compound	space group	system	method	remark	result	measured
hexagonal Cl3CsMg	-	+0.5% (0001) biaxial strain	r2SCAN	-	average electron effective mass 0.39 m₀	-
ZnSiN2	P-6m2	-	PBE	-	cell volume per atom 10.3 A^3/atom	-
ThIr2	Fd-3m	-	LDA	-	near-Fermi-level density of states (DOS, window half-width ≈ 0.2 eV) 0.930 states/eV per atom	-
B3 AlAs	-	[111] axis strained uniaxially by -2%	GW (G0W0@PBE)	-	calculated direct band gap 2.421 eV	unstrained AlAs (F-43m): smallest direct gap 3.02 eV (at room temperature)
GaInSeTe	Fmmm, #69	-	PBE	doubtful: it includes the strain energy of another functional's geometry	E_f -0.38 eV/atom	-
ordered Hf0.25Ti0.75O2	P2/m, #10	-	PBEsol	-	calculated direct band gap 1.951 eV	-
MoReS8W2	P3m1, #156	[11-20] axis strained uniaxially by -2.4%	PBE+D3(BJ)	-	cell volume per atom 16.9 A^3/atom	-
As4CaCo4Sr	C2/m, #12	-	SevenNet-0 (machine-learned potential)	-	incompressibility 73 GPa	-
ClPW	-	2D sheet, +4% equibiaxial in-plane strain	PBE	without LO-TO splitting	top zone-centre optical mode 347 cm-1	-
CuS	P42/mmc, #131	-	PBE+D4	-	near-Fermi-level density of states (DOS, window half-width ≈ 0.2 eV) 0.389 states/eV per atom; average Fermi velocity 6.209 10⁵ m/s	-
MoS6TaW	P3m1, #156	+1.5% (0001) biaxial strain	LDA	-	near-Fermi-level density of states (DOS, window half-width ≈ 0.2 eV) 0.275 states/eV per atom	-
ordered Mo0.25W0.75Se2	-	2D sheet, +1% equibiaxial in-plane strain	r2SCAN	-	E_strained − E_unstrained 2.812 meV per atom; average in-plane stress (tensile positive) 1.467 N/m	-
ordered Hf0.6Zr0.4N	Immm, #71	-	PET-OMAD-S (machine-learned potential)	without LO-TO splitting	top zone-centre optical mode 561 cm-1	-
Ag3In3SbSn	Pmm2, #25	[010] axis strained uniaxially by -1.2%	PBEsol	-	largest Ag–ligand distance in the first coordination shell 3.163 Å; average lateral strain 0.483 %	-
zinc-blende SZn	-	-0.75% (110) biaxial strain	PBEsol+D3(BJ)	-	E_strained − E_unstrained 1.133 meV per atom; mean biaxial stress (tension positive) -1.200 GPa	-
rock-salt BaSe	Fm-3m, #225	-	GW (G0W0@PBE)	-	calculated E_g 3.07 eV	band gap 3.42 eV (NaCl structure, 2 K, indirect, X-Gamma)
ordered ZnS0.5Te0.5	P3m1, #156	-	PBEsol	-	cell volume per atom 23.5 A^3/atom	-
ordered HfS0.5Se1.5	P3m1, #156	-1% (0001) biaxial strain	PBE+D3(BJ)	without LO-TO splitting	top zone-centre optical mode 309 cm-1	-
F5P	P63/mmc, #194	-	PET-MAD-S 1.6+D3(BJ) (machine-learned potential)	-	cell volume per atom 12.6 A^3/atom	-
CGe2Si	Cm, #8	-	GFN1-xTB (tight binding)	-	cell volume per atom 17.3 A^3/atom	-
NbO8RuTa2	Cmmm, #65	-	PBE	-	E_f -2.33 eV/atom	-
B-Nb2O5	C2/c	+0.8% uniaxial strain along [010]	r2SCAN	-	average electron effective mass 1.24 m₀	Nb2O5 (α): electron mass 4 m_e (oxygen-deficient, n-type, Seebeck effect)
K2NbO6Sb	P4/mmm, #123	20 GPa	PET-MAD-S 1.6+D3(BJ) (machine-learned potential)	-	cell volume per atom 11.5 A^3/atom	-
NbPtSi	F-43m, #216	16 GPa	r2SCAN	-	cell volume per atom 16.7 A^3/atom	NbPtSi (Pnma) at ambient pressure: volume 15.00 Å³/atom (diffraction)
ordered Sn0.5Si0.5O2	P21/c, #14	under biaxial strain of +2.4% in the (001) plane, other dimensions fixed	r2SCAN	-	mean distance to the closest neighbouring atom 1.833 Å; shortest O–X distance (X in the first shell) 1.764 Å; largest O–ligand distance in the first coordination shell 2.107 Å	-
IrMo4Pt3	Pmm2, #25	-0.75% (001) biaxial strain	LDA	doubtful	E_strained − E_unstrained 3.516 meV per atom	-
Ta3MoO6	R3	-	LDA	-	near-Fermi-level density of states (DOS, window half-width ≈ 0.2 eV) 0.537 states/eV per atom	-
AlMo2W	Ama2, #40	[001] axis strained uniaxially by +2.4%	EAM (force field)	-	cell volume per atom 16.6 A^3/atom	-
Sb2Te3	Pnma, #62	-	PBE+D3(BJ)	-	cell length a 12.49 Å; cell length b 4.217 Å; cell length c 12.02 Å; mass density 6.573 g/cm³; mean distance to the closest neighbouring atom 2.911 Å	Sb2Te3 (trigonal, R-3m): density 6.505 g/cm³
nevskite (BiSe)	-	under biaxial strain of -4.5% in the (0001) plane, other dimensions fixed	revPBE+D3(BJ)	-	calculated E_g 0.00 eV	-
AlGeSm	I41md, #109	-	PBE	-	mass density 6.018 g/cm³; mean distance to the closest neighbouring atom 2.740 Å; cell length a 4.304 Å; cell length c 14.90 Å; mean Sm-site bond distance (CN = 12) 3.286 Å	a = 4.193, c = 14.573 Å (LaPtSi-type tetragonal, 300 K, powder XRD)
ordered Ge0.75Sn0.25	P-4m2, #115	+1% (100) biaxial strain	MACE-MPA-0 (machine-learned potential)	-	cell volume per atom 26.4 A^3/atom	-